Calculated properties

Crystal & Symmetry & Case & lab value & Functional & Remark & Result \\
\hline
B2 NiAl & Pm-3m & - & bulk modulus = 166 GPa & DFT (PBE) & - & B$_{0}$ 159 GPa \\
orthorhombic Ca$_{3}$CdO$_{4}$ (calcium cadmium oxide) & Cmmm & - & - & HSE06@PBE & - & calculated band gap E$_{g}$ 4.23 eV \\
orthorhombic SrBiO$_{2}$I & Cmcm & uniaxially strained by -1% along [100] & - & DFT (PBEsol) & without LO-TO splitting & highest phonon wavenumber at q = 0 (without LO–TO splitting) 523 1/cm \\
hexagonal Fe$_{2}$SnSi (iron tin silicide) & P-6m2 & in the Fe$_{2}$SnGe lattice & - & DFT (PBE) & - & net spin moment 0.73 Bohr magnetons per atom \\
monoclinic Cd$_{2}$Zn$_{4}$S$_{3}$Te$_{3}$ & Cm & - & - & MACE-MPA-0 (machine-learned potential) & - & formation energy per atom -0.56 eV atom⁻¹ \\
C11b Cr$_{2}$Al & I4/mmm & - & - & DFT (PBEsol) & without LO-TO splitting & highest phonon wavenumber at q = 0 (without LO–TO splitting) 395 1/cm \\
smithsonite (zinc carbonate) & R-3c & - & refractive index = 1.7, size of the birefringence = 0.228 (smithsonite, at 589 nm) & r2SCAN meta-GGA & - & wavenumber of the lowest-lying optical phonon at the Brillouin zone centre (negative if imaginary) 153.7 1/cm; average high-frequency dielectric constant 3.237; isotropically averaged refractive index n(λ → ∞) 1.799; birefringence Δn (n$_{e}$ − n$_{o}$) -0.226 \\
monoclinic GeSi$_{3}$O$_{8}$ & C2 & at 12 gigapascals & - & SevenNet-l3i5 (machine-learned potential) & - & wavenumber of the lowest-lying optical phonon at the Brillouin zone centre (negative if imaginary) 81.42 1/cm \\
perovskite KZnF3 & Pm-3m & +1% uniaxial strain along [001] & - & DFT (PBE) & doubtful & directionally averaged hole effective mass (harmonic mean) 1.121 m0 \\
orthorhombic Bi-Pd compound BiPd & Cmc2$_{1}$ & (001) in-plane biaxial strain of -0.5% & BiPd (Cmc21): a = 8.707, b = 7.203, c = 10.662 Å (diffraction, on the paper's own axes); unstrained BiPd (sobolevskite, P63/mmc): density = 11.88 g/cm³ (X-ray density) & DFT (PBE) & - & cell parameter a 8.879 Å; unit-cell parameter b 7.284 Å; c lattice constant 10.83 Å; crystal density 11.96 g/cc; average nearest-neighbor distance 2.897 Å; shortest Pd–neighbor distance in the first coordination shell 2.887 Å \\
CoPd$_{5}$I$_{2}$ (cobalt palladium iodide) & - & freestanding sheet & - & DFT (PBEsol) & - & DOS within ~0.2 eV of E$_{F}$ 1.213 states/eV per atom; spin polarization near the Fermi level -61.62 %; maximum local spin moment 2.305 μ_B \\
monoclinic Ag-Zn-Sn compound Ag$_{3}$Zn$_{3}$Sn$_{2}$ & Pm & (010) in-plane biaxial strain of -0.5% & - & DFT (PBEsol) & - & volume 18.3 Å^3/atom \\
thortveitite (scandium disilicate) & - & - & - & AM05 & doubtful: it includes the strain energy of another functional's geometry & formation energy per atom -3.15 eV atom⁻¹ \\
IrCu5 & R-3m & - & - & DFT (PBE) & - & volume 13.3 Å^3/atom \\
monoclinic RbAgAu$_{6}$S$_{4}$ (rubidium silver gold sulfide) & Cm & - & - & DFT (PBEsol) & doubtful: it includes the strain energy of another functional's geometry & formation energy per atom -0.03 eV atom⁻¹ \\
S & Pm-3m & - & S (Fddd): volume = 25.78 Å³/atom (diffraction) & DFT (PBE) & - & volume 17.1 Å^3/atom \\
Sc3Al2N5 & R-3m & +1.5% uniaxial strain along [11-20] & - & DFT (PBE) & - & strain energy 2.391 meV atom⁻¹; applied uniaxial stress (σ > 0 for tension) 5.074 GPa \\
rhombohedral LiIn$_{3}$O$_{2}$ (lithium indium oxide) & R-3m & - & - & DFT (PBEsol) & - & volume 19.3 Å^3/atom \\
hexagonal B$_{2}$NSb & P-6m2 & - & - & rev-vdW-DF2 & - & wavenumber of the lowest-lying optical phonon at the Brillouin zone centre (negative if imaginary) -326.8 1/cm \\
tetragonal LaYAl$_{2}$O$_{6}$ (lanthanum yttrium aluminum oxide) & P4/mmm & - & - & SevenNet-0 (machine-learned potential) & - & volume 10.7 Å^3/atom \\
cubic Hf$_{4}$C$_{3}$N & Pm-3m & - & - & DFT (PBEsol) & - & volume 12.1 Å^3/atom \\
KNaNiF4 & Fmm2 & - & - & DFT (PBE) & - & cell parameter a 5.675 Å; unit-cell parameter b 5.676 Å; c lattice constant 12.60 Å; crystal density 3.221 g/cc; average nearest-neighbor distance 2.137 Å \\
La$_{2}$GeBr$_{2}$ & - & freestanding sheet & - & HSE06@PBE & - & valence band maximum below the vacuum level 4.79 eV \\
cubic Cu-In compound CuIn$_{3}$ & Pm-3m & - & - & r2SCAN meta-GGA & - & calculated band gap E$_{g}$ 0.00 eV \\